DFT results

r²SCAN+rVV10 run on GaZn₂CuTe₄(101) (I-42m) finished: specific surface energy = 0.58 J/m2
HSE06 run on BeZn₂MgO₄ (I-42m) finished: lattice thermal conductivity κa at room temperature (Boltzmann transport, HSE06 hybrid functional) = 31.28 W m-1 K-1, HSE06 phonon thermal conductivity in the b direction at room temperature from Boltzmann transport theory = 31.28 W m-1 K-1, κL,c (300 K, BTE, HSE06) = 26.70 W m-1 K-1, phonon MFP at 50% of cumulative κL at room temperature from the HSE06 Boltzmann transport equation = 80.9 nm, orientation-averaged phonon thermal conductivity at room temperature excluding phonon-isotope scattering (BTE with the HSE06 hybrid functional) = 32.35 W m-1 K-1, proportion of heat-carrying phonon scattering due to 4-phonon interactions at room temperature (Peierls-Boltzmann equation, HSE06 hybrid functional) = 4.0 %
r2SCAN run on Ca2MnGaO5 (Pnma) (remark: the magnetic order is undecided) finished: maximum local magnetic moment = 3.29 μB, net magnetization = 0.42 T, magnitude of the spin polarization at the Fermi level = 100 %, lowest energy among non-FM spin configurations, referenced to FM = 4 meV per magnetic atom
PBEsol run on LaCa₄Te₅ (I4/mmm) finished: modulus of elasticity in shear = 26 GPa, elastic modulus = 65 GPa
r2SCAN run on AlZnEr(11-24) (P6₃/mmc) finished: WF = 3.74 eV
r2SCAN run on In₇Te₁₀ (R32) finished: lattice thermal conductivity along the a axis at room temperature from the Boltzmann transport equation with r2SCAN = 0.57 W m-1 K-1, r2SCAN lattice thermal conductivity κL in the b direction at room temperature from the phonon Boltzmann equation = 0.57 W m-1 K-1, κph ∥ c (300 K, BTE, r2SCAN) = 0.87 W m-1 K-1, MFP below which phonons contribute 50% of κ_lat at room temperature (r²SCAN, BTE) = 78.6 nm, r2SCAN-BTE orientationally averaged lattice thermal conductivity at room temperature in the isotopically pure limit = 0.67 W m-1 K-1, four-phonon contribution to the total scattering rate of heat-carrying phonons at room temperature (BTE, r2SCAN) = 22.7 %
r²SCAN+rVV10 run on BiIn2Te3 (Immm), (001) surface finished: specific surface energy = 0.37 J/m2
HSE06 run on WY₆O₁₂ (R-3) finished: computed minimum vertical gap between the valence and conduction bands = 4.77 eV, ρ = 5.92 g/cm3, signed distance to the hull of all other phases (positive above) = -14 meV per atom [expt.: WY6O12 (Fm-3m): density 6000 kg/m³]
r2SCAN run on Ir₃V (Pm-3m) finished: ρ = 18.85 g/cm3, signed distance to the hull of all other phases (positive above) = 19 meV per atom, cohesive energy per atom = 7.05 eV atom⁻¹, DOS(EF) = 0.44 per eV per atom
HSE06+D3 run on CuSbS3 (R-3) finished: ΔHf = -0.22 eV atom⁻¹
r2SCAN run on Ni4SnGe3 (Imm2) finished: ρ = 8.19 g/cm3, signed distance to the hull of all other phases (positive above) = 32 meV per atom, cohesive energy per atom = 4.41 eV atom⁻¹, DOS(EF) = 0.47 per eV per atom
r2SCAN run on RbSb (P2₁2₁2₁) finished: computed Kane energy at the minimum direct band gap = 0.76 eV
r2SCAN run on 1:2 ordered perovskite barium cobalt niobate (remark: the magnetic order is undecided) finished: maximum local magnetic moment = 2.61 μB, net magnetization = 0.00 T [expt.: ordered moment 0.97 μB (for Co, 0.24 K, neutron powder diffraction), saturation moment per atom 0.14 μB (powder, in a saturating field, 0.64 K, high-field VSM)]
r²SCAN, Reuss's bound at 300 K run on L10 MnPd (P4/mmm) finished: Reuss bulk modulus KR at room temperature (r2SCAN) = 133.1 GPa
HSE06 run on Sn₂Ca₂AsP₃ (C2) finished: computed bandgap = 1.83 eV
r2SCAN run on MoCrLaCaO₆ (Pc) finished: modulus of elasticity in shear = 82 GPa, elastic modulus = 214 GPa
Meep, on r²SCAN+rVV10 run on ZnNbTi₂ (Fm-3m) finished: photomask dense-line image contrast = 93.6 %, mask-induced best-focus difference between two pitches = 11.3 nm
r2SCAN run on Zn3SeS2 (Imm2) finished: K0 = 74 GPa
HSE06 run on Bi₄GeSe₇ (P-3m1) finished: computed bandgap = 0.86 eV
r2SCAN run on Cu₂B₂Te₃Se(101) (C2) finished: specific surface energy = 0.36 J/m2
r2SCAN run on CoTc₂ (Cmcm) finished: volume per atom = 13.1 Å³/atom
r2SCAN run on Zn₃LuP₃ (Cmcm), no spin finished: computed bandgap = 0.56 eV
r2SCAN run on Nb₅TiC₄ (C2/m) finished: volume per atom = 12.9 Å³/atom
r2SCAN run on Mg3Ag2Ga9 (Immm) finished: ΔHf = -0.06 eV atom⁻¹
r2SCAN run on CdHgTe₂ (P-4m2) finished: r2SCAN electron-phonon coupling constant λ at a doping of 0.05 holes per atom = 0.157, logarithmic average frequency of the Eliashberg function α²F(ω) from r2SCAN with 0.05 doped holes per atom = 4.8 meV, superconducting Tc from an anisotropic r2SCAN calculation at a hole concentration of 0.05 per atom = 0.0 K, r2SCAN superconducting transition temperature at a doping of 0.05 holes per atom = 0.0 K
HSE06 run on orthorhombic trinickel bis(arsenate) finished: phonon MFP at 50% of cumulative κL at room temperature from the HSE06 Boltzmann transport equation = 68.5 nm, proportion of heat-carrying phonon scattering due to 4-phonon interactions at room temperature (Peierls-Boltzmann equation, HSE06 hybrid functional) = 2.8 %, relative increase in HSE06 κph at room temperature with all elements monoisotopic = 0.9 %
r²SCAN+U run on V₂PdO₆ (P-1), temperature: 300 finished: κph ∥ c (300 K, BTE, r2SCAN with Hubbard U) = 7.73 W m-1 K-1
r2SCAN run on Nb₃TaC₄ (Cmmm) finished: volume per atom = 11.2 Å³/atom
r2SCAN run on MoYB₃(012) (P2₁/m) finished: specific surface energy = 2.31 J/m2
r2SCAN run on Rb2Pb4O7 (P-1), (010) surface finished: VBM depth below vacuum = 4.68 eV
r2SCAN run on GaCu₂Y₃(010) (Cmcm) finished: WF = 3.09 eV
r2SCAN run on Fe₁₃Ge₂(010) (P-1) finished: specific surface energy = 1.99 J/m2